## LiVS2 (space group P63/mmc)
DFT (r2SCAN) results
volume: 15 A^3/atom
experiment: LiVS2 (P-3m1): volume 15.19 Å³/atom (diffraction)

## S2Sc2Te (space group Immm)
r2SCAN+rVV10 results
volume: 25 A^3/atom

## lithium orthotantalate (space group P2/c)
DFT (r2SCAN) results
volume: 9 A^3/atom
experiment: Li3TaO4 (C2/c): volume 9.43 Å³/atom (293 K, diffraction)

## Ni10O16Si3 (space group R-3m)
DFT (r2SCAN) results
volume: 9 A^3/atom

## ScHf3C4 (space group Pm-3m)
DFT (r2SCAN) results
volume: 13 A^3/atom

## monoclinic tantalum trisulfide
vdW-DF3-opt2 results
volume: 18 A^3/atom
experiment: volume 18.56 Å³/atom (diffraction)

## In2S3 (space group R-3m)
DFT (r2SCAN) results
volume: 23 A^3/atom
experiment: In2S3 (R-3c): volume 21.83 Å³/atom (diffraction)

## ThBiSb (space group I4/mmm)
r2SCAN+rVV10 results
volume: 31 A^3/atom

## Cd2SbAs (space group P21/c)
r2SCAN+rVV10 results
volume: 26 A^3/atom

## S8SiWZr2 (space group P312)
r2SCAN+rVV10 results
volume: 21 A^3/atom

## CuMg9O10 (space group C2/m)
r2SCAN+U results
volume: 9 A^3/atom

## HfPd2S6 (space group P-3m1)
r2SCAN+rVV10 results
volume: 20 A^3/atom

## SbTe3 (space group R-3m)
vdW-DF3-opt2 results
volume: 32 A^3/atom

## CuLuTe2Ti3Zr2 (space group Amm2)
r2SCAN+rVV10 results
volume: 20 A^3/atom

## Bi4Nb12O13Ta6 (space group P4/mmm)
DFT (PBEsol) results
volume: 15 A^3/atom

## Al3LiSi6 (space group Cmmm)
DFT (r2SCAN) results
volume: 18 A^3/atom

## GaInSe3 (space group Cmc2_1)
r2SCAN+rVV10 results
volume: 27 A^3/atom

## N4Sc3Zr (space group R-3m)
DFT (r2SCAN) results
volume: 12 A^3/atom

## platinum digermanide (space group Pnnm)
DFT (r2SCAN) results
volume: 18 A^3/atom
experiment: volume 17.39 Å³/atom (diffraction)

## Ca9FeO10 (space group C2/m)
hybrid DFT (HSE06) results
volume: 13 A^3/atom

## Ge2SSe (space group Pmn2_1)
r2SCAN+D4 results
volume: 23 A^3/atom

## Ba4In2O7 (space group Cmcm)
r2SCAN+rVV10 results
volume: 19 A^3/atom

## MoO6Sc3 (space group R-3)
r2SCAN+U results
volume: 12 A^3/atom

## Cs4Ti3SiB4O16 (space group I-42m)
DFT (r2SCAN) results
volume: 15 A^3/atom